Simulation summary

Calculations on In₃GaS₃Se₃ [R3, rhombohedral] with SevenNet-l3i5 (machine-learned potential) (remark: without LO-TO splitting) yield a highest zone-center phonon frequency of 261 cm-1.
Calculations on In₃BN₂P₂ [P4̄m2, tetragonal] with GGA-PBEsol (remark: without LO-TO splitting) yield a highest zone-center phonon frequency of 635 cm-1.
Calculations on Ba₂AuO₄ [I4/mmm, tetragonal] with SevenNet-l3i5 (machine-learned potential) (remark: without LO-TO splitting) yield a highest zone-center phonon frequency of 450 cm-1.
With GGA-PBEsol, we obtain for Y₂Ru₂Zn [Immm, orthorhombic] (remark: without LO-TO splitting) a highest zone-center phonon frequency of 223 cm-1.
With GGA-PBEsol, we obtain for AlNbO₄ (aluminium niobate) [I4₁md, tetragonal] (+2.25% shear deformation between [001] and [100]) (remark: without LO-TO splitting) a highest zone-center phonon frequency of 848 cm-1.
Calculations on FrRbAg2Te2 [P-3m1] (at 1.5 GPa) with HSE06 (remark: without LO-TO splitting) yield a highest zone-center phonon frequency of 140 cm-1.
With PET-OMAD-S (machine-learned potential), we obtain for CsKLi₂ZrTe₄ [P2, monoclinic] (remark: without LO-TO splitting) a highest zone-center phonon frequency of 360 cm-1.
With r²SCAN, we obtain for Fe₂AlSi₂ [P3̄m1, trigonal] (remark: without LO-TO splitting) a highest zone-center phonon frequency of 447 cm-1.
With PET-OMAD-S (machine-learned potential), we obtain for Ba2CuO2F [R-3m] (remark: without LO-TO splitting) a highest zone-center phonon frequency of 642 cm-1.
Calculations on RbK₃Na₂P₂ [P3m1, trigonal] with r²SCAN (remark: without LO-TO splitting) yield a highest zone-center phonon frequency of 186 cm-1.
Calculations on Ga3AlN2P2 [Cmm2] with GGA-PBEsol (remark: without LO-TO splitting) yield a highest zone-center phonon frequency of 548 cm-1.
With r²SCAN, we obtain for Li₅PS [P4/mmm, tetragonal] (-0.8% axial strain in the [001] direction) (remark: without LO-TO splitting) a highest zone-center phonon frequency of 493 cm-1.
With CHGNet 0.3.0 (machine-learned potential), we obtain for tetragonal AIS (remark: without LO-TO splitting) a highest zone-center phonon frequency of 241 cm-1.
With HSEsol+SOC, we obtain for Ag₂HgSiSeTe₃ [Cm, monoclinic] (remark: without LO-TO splitting) a highest zone-center phonon frequency of 398 cm-1.
Calculations on Sn3Ge5 [Pmm2] with r²SCAN (remark: without LO-TO splitting) yield a highest zone-center phonon frequency of 261 cm-1.
Calculations on Ti2TaAl5 [Pmmm] with GGA-PBEsol (remark: without LO-TO splitting) yield a highest zone-center phonon frequency of 359 cm-1.
With HSE06, we obtain for A15 wolfram (-1.2% equibiaxial strain in (110)) (remark: without LO-TO splitting) a highest zone-center phonon frequency of 262 cm-1.
Calculations on Sc₃As₂ [R3̄m, rhombohedral] with r²SCAN (remark: without LO-TO splitting) yield a highest zone-center phonon frequency of 258 cm-1.
Calculations on HfZrPt2Ga4 [Amm2] (at 16 GPa) with GGA-PBEsol (remark: without LO-TO splitting) yield a highest zone-center phonon frequency of 291 cm-1.
Calculations on SrMn₂NAs [Cmcm, orthorhombic] with SevenNet-l3i5 (machine-learned potential) (remark: without LO-TO splitting) yield a highest zone-center phonon frequency of 685 cm-1.
With r²SCAN, we obtain for MgFePt2 [P4/mmm] (+1% biaxial strain in the (001) plane) (remark: without LO-TO splitting) a highest zone-center phonon frequency of 304 cm-1.
With r²SCAN, we obtain for zinc-blende InP [F-43m] (+1.2% shear strain between [110] and [001]) (remark: without LO-TO splitting) a highest zone-center phonon frequency of 297 cm-1. Experimentally, unstrained InP (zinc blende (B3), F-43m) has a highest zone-centre phonon of 306.9 cm⁻¹ (confocal micro-Raman).
With MACE-MPA-0 (machine-learned potential), we obtain for CuAgSO₄ [I4̄, tetragonal] (remark: without LO-TO splitting) a highest zone-center phonon frequency of 973 cm-1.
Calculations on Ge₇Si₃ [R3m, rhombohedral] (+2.4% equibiaxial strain in (112̄0)) with Tersoff (force field) (remark: without LO-TO splitting) yield a highest zone-center phonon frequency of 468 cm-1.
With SevenNet-0 (machine-learned potential), we obtain for CaLaCu2As2 [P-3m1] (remark: without LO-TO splitting) a highest zone-center phonon frequency of 169 cm-1.
Calculations on Ga₃AlN₃As [P3m1, trigonal] (+2.4% shear deformation between [11̄00] and [112̄0]) with r²SCAN (remark: without LO-TO splitting) yield a highest zone-center phonon frequency of 648 cm-1.
With r²SCAN, we obtain for CaIn₂PbBr₆ [R3, rhombohedral] (-3% axial strain in the [0001] direction) (remark: without LO-TO splitting) a highest zone-center phonon frequency of 184 cm-1.
With r²SCAN, we obtain for Ti8Fe2ZnCd [I4/mmm] (+1.5% uniaxial strain along [001]) (remark: without LO-TO splitting) a highest zone-center phonon frequency of 340 cm-1.
With HSE06, we obtain for KIrS2 [R3m] (+1.5% uniaxial strain along [0001]) (remark: without LO-TO splitting) a highest zone-center phonon frequency of 348 cm-1.
Calculations on Ge₃STe₂ [Cm, monoclinic] with PET-OMat-S (machine-learned potential) (remark: without LO-TO splitting) yield a highest zone-center phonon frequency of 228 cm-1.
With r²SCAN, we obtain for MgGa₂SeS₂Te [P1, triclinic] (remark: without LO-TO splitting) a highest zone-center phonon frequency of 337 cm-1.
Calculations on L10 VPt (+2% equibiaxial strain in (001)) with MEAM (force field) (remark: without LO-TO splitting) yield a highest zone-center phonon frequency of 566 cm-1.